Calculations on PtGeO4 (I41md) with DFT (r2SCAN) yield an atomic volume of 10.1 Å³/atom. With r2SCAN+rVV10, we obtain for tetragonal Sr₄Sb₂Se (I4̄2d, No. 122) an atomic volume of 33.5 Å³/atom. Calculations on the (111) facet of orthorhombic Mo₂B (Fddd, No. 70) with DFT (r2SCAN) yield a surface energy σ of 3.33 J/m2. With a learned potential, at 300 K with vibrations, on a structure that the potential relaxed and DFT didn't, we obtain for orthorhombic BN (Amm2, No. 38) a finite-temperature volume V at 300 K (MLIP, vibrations included) of 7.99 Å³/atom. As measured, BN (F-43m) has a volume of 5.91 Å³/atom (diffraction). With r2SCANh, we obtain for Pb4La4Ti7O24 (R3) an atomic volume of 12.6 Å³/atom. With DFT (r2SCAN), we obtain for Sm2O3 (Ia-3) a bulk elastic modulus of 141 GPa. When it is measured, the bulk modulus is 116 GPa (powder, equation of state). With DFT (r2SCAN), we obtain for the (310) facet of tetragonal CoO₂ (P4₂/mnm, No. 136) a surface energy σ of 1.57 J/m2. With hybrid DFT (HSE06), we obtain for orthorhombic Hg₂Al₂Sb₂TeSe (Cmm2, No. 35) a calculated E_g (direct) of 0.37 eV. With Boltzmann equation in r2SCAN, we obtain for rhombohedral ScRh(BO₃)₂ (R3̄, No. 148) (temperature: 300) a direction-averaged lattice contribution to the thermal conductivity at 300 K from Boltzmann transport theory at the r2SCAN level of 26.06 W/mK, a smallest principal value of the lattice thermal conductivity tensor at 300 K from the Boltzmann transport equation with r²SCAN of 20.03 W/mK, a max-to-min anisotropy ratio of the phonon thermal conductivity at 300 K from r²SCAN BTE calculations of 1.45, a mean fractional phonon linewidth at T = 300 K from r²SCAN Boltzmann transport calculations of 0.81 % and a fractional contribution of intermode tunnelling to κ_ph at T = 300 K from the phonon Boltzmann equation in r2SCAN of 1.05 %. Calculations on the (110) facet of cubic ScCuSn (F4̄3m, No. 216) with DFT (r2SCAN) yield a surface energy σ of 1.59 J/m2. With DFT (r2SCAN), we obtain for tetragonal ZrNb₉ (P4/m, No. 83) a total magnetic moment per atom of 0.00 Bohr magnetons per atom. Calculations on rhombohedral ordered Sn₁.₅Ge₀.₅O₃ (R3, No. 146) with TASK yield a calculated energy difference ΔE_g between the smallest direct and fundamental band gaps in TASK of 0.00 eV. With Boltzmann equation in the hybrid HSE06, we obtain for RhSbO4 (I41md) (temperature: 300) an average lattice thermal conductivity at 300 K (HSE06) of 42.9 W/mK, a LTC in the most thermally resistive direction at 300 K from the phonon Boltzmann equation at the HSE06 level of 34.88 W/mK, a κ_L anisotropy (max/min) at 300 K from the HSE06 phonon BTE of 1.69, an average phonon linewidth as a percentage of frequency at 300 K from a BTE calculation at the HSE06 level of 0.48 % and a coherence (tunnelling) conductivity normalised to total κ_L at 300 K (HSE06 + BTE) of 1.70 %. With r2SCAN, from the Fermi surface, we obtain for orthorhombic TaW₂ (Fmmm, No. 69) a mean plasma frequency of 6.92 eV. With DFT (r2SCAN), we obtain for monoclinic PtPo₇O₁₆ (C2/c, No. 15) a shear modulus μ of 53 GPa and an E of 125 GPa. Calculations on orthorhombic AlVO₄ (Cmcm, No. 63) (temperature: 300) with hybrid DFT (HSE06) yield a component of the lattice thermal conductivity tensor along c at 300 K (DFT-HSE06, BTE) of 17.15 W/mK. Calculations on rhombohedral FeInSn₂O₆ (R3, No. 146) with DFT (r2SCAN) yield a shear modulus μ of 48 GPa and an E of 130 GPa. With DFT (PBEsol), we obtain for rhombohedral Ba₃La₂Ge₂Se₄ (R3̄m, No. 166) an atomic volume of 30.0 Å³/atom. With hybrid DFT (HSE06), we obtain for V2O5 (Ama2) an atomic volume of 18.1 Å³/atom. In the lab, V2O5 (Pmmn) shows a volume of 12.65 Å³/atom (diffraction). Calculations on Cs2Rb2KTlCd2Ga2Se8 (P21) with DFT (r2SCAN) yield an atomic volume of 33.2 Å³/atom. Calculations on orthorhombic V₂Mo₂O₁₁ (Pmn2₁, No. 31) with r2SCAN+U yield an E_form of -2.06 eV atom⁻¹. Calculations on rhombohedral HgBe₄Te₄Se (R3m, No. 160) with DFT (r2SCAN) yield a shear modulus μ of 34 GPa and an E of 85 GPa. With r2SCAN+rVV10, we obtain for cubic Hg₃As₂Se₆ (I4̄3m, No. 217) a total magnetic moment per atom of 0.00 Bohr magnetons per atom. With r2SCAN+rVV10, we obtain for the (01-15) surface of LiVO3 (R3c) a surface energy σ of 1.00 J/m2.